Calculated properties

Ca$_3$CuN$_2$O in P4/mmm, no. 123 by GGA-PBEsol → average volume per atom 15 Å³ per atom
HfTa$_3$Mn$_2$Au$_{18}$ in I4mm, no. 107 by r²SCAN → average volume per atom 18 Å³ per atom
CsKCd$_2$P$_2$ in P-3m1, no. 164 by r²SCAN → average volume per atom 30 Å³ per atom
IrPtSn$_4$ in P4/mmm, no. 123 by r²SCAN → average volume per atom 22 Å³ per atom
TaMo3W4B4 in Amm2 by r²SCAN → average volume per atom 12 Å³ per atom
plutonium monoantimonide in Fm-3m, no. 225 by OFR2 → average volume per atom 30 Å³ per atom; vs measured: volume = 30.15 Å³/atom (diffraction)
Co2InSn2Pb in Cmmm by SevenNet-l3i5 (machine-learned potential) → average volume per atom 19 Å³ per atom
Mn$_2$CoIrNi$_5$ in Cm, no. 8 by GGA-PBEsol → average volume per atom 11 Å³ per atom
ThAgAsO in P4/nmm, no. 129 by GGA-PBEsol → average volume per atom 18 Å³ per atom
V5Al2 in C2/m by r²SCAN → average volume per atom 14 Å³ per atom
Ba4N2ClI in C2/m by r²SCAN → average volume per atom 30 Å³ per atom
tetragonal Hf2Pt2AlBi in I-42d by PET-MAD-S 1.6 (machine-learned potential) → average volume per atom 21 Å³ per atom